First-principles data

Formula & Symmetry & Case & Method & Remark & Result & experiment \\
\hline
hexagonal chromium disilicide & - & biaxially strained by -0.75% in the (0001) plane & SevenNet-0 (machine-learned potential) & - & volume per atom 11.8 Å3/atom & unstrained CrSi2 (P6422): volume = 12.02 Å³/atom (diffraction) \\
ScBiAl2O6 & R3 & +1.6% uniaxial strain along [0001] & DFT-PBE & without LO-TO splitting & top zone-centre optical mode 685 cm^-1 & - \\
ordered Ga0.5Al0.5N & R3m, rhombohedral & (11-20) biaxial strain, ε∥ = +3%, ε⊥ = 0 & DFT-PBEsol & without LO-TO splitting & top zone-centre optical mode 645 cm^-1 & - \\
Sr2HfZrO6 & P4/mcc, tetragonal & biaxially strained by -0.75% in the (001) plane & SevenNet-l3i5 (machine-learned potential) & - & volume per atom 14.0 Å3/atom & - \\